Simulation summary

| Crystal | Symmetry | System | Functional | Remark | Result | expt. |
|---|---|---|---|---|---|---|
| ordered CaSe0.8Te0.2 | Immm, #71 | - | PET-OMat-S+D3(BJ) (machine-learned potential) | - | ΔEf -2.0 eV per atom | - |
| cubic CdS | F-43m, #216 | +4.5% shear strain between [001] and [110] | SCAN+rVV10 | - | elastic strain energy 4.360 meV per atom; shearing stress 1.114 GPa | - |
| Pd4InCa3 | Im-3m, #229 | - | PET-OMAD-S (machine-learned potential) | - | bulk modulus 75 GPa | - |
| CdCu2GeS2Se2 | Fmm2, #42 | - | hybrid DFT (HSE06) | - | ΔEf -0.5 eV per atom | - |
| SrS2 | I4/mcm, #140 | at 3 GPa | PET-MAD-S 1.6 (machine-learned potential) | - | average volume per atom 23 Å³/atom | - |
| CuNi2Ta | P4/mmm, #123 | - | MACE-MPA-0 (machine-learned potential) | - | ΔEf -0.1 eV per atom | - |
| CsC2O2 | C2/m, #12 | - | N12-SX | - | computed direct band gap 4.357 eV | - |
| Cs2SiCl6 | Fm-3m, #225 | - | DFT (r2SCAN) | - | electron effective mass 0.67 mₑ | - |
| NbYS4 | I4_1/a, #88 | - | DFT (r2SCAN) | doubtful | static k value 22 | - |
| Pd6Te3Se | R3 | - | DFT-PBEsol | - | average volume per atom 20 Å³/atom | - |
| Ti5In | P-62m | +1% biaxial strain in the (0001) plane | hybrid DFT (HSE06) | - | lowest optical-branch frequency at the BZ center (negative for an imaginary mode) 110.1 cm-1 | - |
| SiC | C2/m, #12 | -2.4% uniaxial strain along [100] | hybrid DFT (HSE06) | without LO-TO splitting | highest Γ-point phonon frequency 1026 cm-1 | unstrained SiC (3-layer polytype, F-43m): highest zone-centre phonon = 795 cm⁻¹ (Raman) |
| SnKH | Ama2, #40 | - | AM05 | - | average volume per atom 28 Å³/atom | - |
| Ga2Ni2ScLa | P-3m1, #164 | - | SCAN | - | average volume per atom 18 Å³/atom | - |
| Sb4S4I3Cl | Cm | - | PET-OMat-S+D3(BJ) (machine-learned potential) | - | lowest optical-branch frequency at the BZ center (negative for an imaginary mode) 22.40 cm-1 | - |
| NiPt2Zr | P4/mmm, #123 | - | hybrid DFT (HSE06) | - | bulk modulus 224 GPa | - |
| Ag3Pt2Y | Imm2, #44 | - | MACE-MPA-0 (machine-learned potential) | without LO-TO splitting | highest Γ-point phonon frequency 253 cm-1 | - |
| ScAs3Se6 | R3m, #160 | - | r2SCAN+D3(BJ) | - | hole effective mass (harmonic mean over directions) 0.561 mₑ | - |
| La2Ag3Cu | Cm | - | PET-OMat-S (machine-learned potential) | - | average volume per atom 24 Å³/atom | - |
| FeSi-type AlPt | - | +1.6% biaxial strain in the (111) plane | EAM (force field) | - | average volume per atom 15 Å³/atom | - |
| MgC2 | P42/mnm | - | vdW-DF3-opt1 | - | computed direct band gap 2.784 eV | - |
| In2AuPd2 | P3m1, #156 | - | DFT-PBEsol | - | resistivity–mean free path product in the basal plane 9.341 10⁻¹⁶ Ω m²; ρ × λ parallel to the c axis 17.05 10⁻¹⁶ Ω m²; νH 0.397; longitudinal acoustic velocity (polycrystalline average) 3.771 km/s; S-wave velocity of the polycrystalline material 1.556 km/s; Debye characteristic temperature from elastic data 196.9 K | - |
| AuPtAg10 | Fmmm, #69 | +3% biaxial strain in the (100) plane | optB88-vdW | doubtful | elastic strain energy 15.75 meV per atom | - |
| SiGe7 | R3 | - | DFT (r2SCAN) | without LO-TO splitting | highest Γ-point phonon frequency 352 cm-1 | - |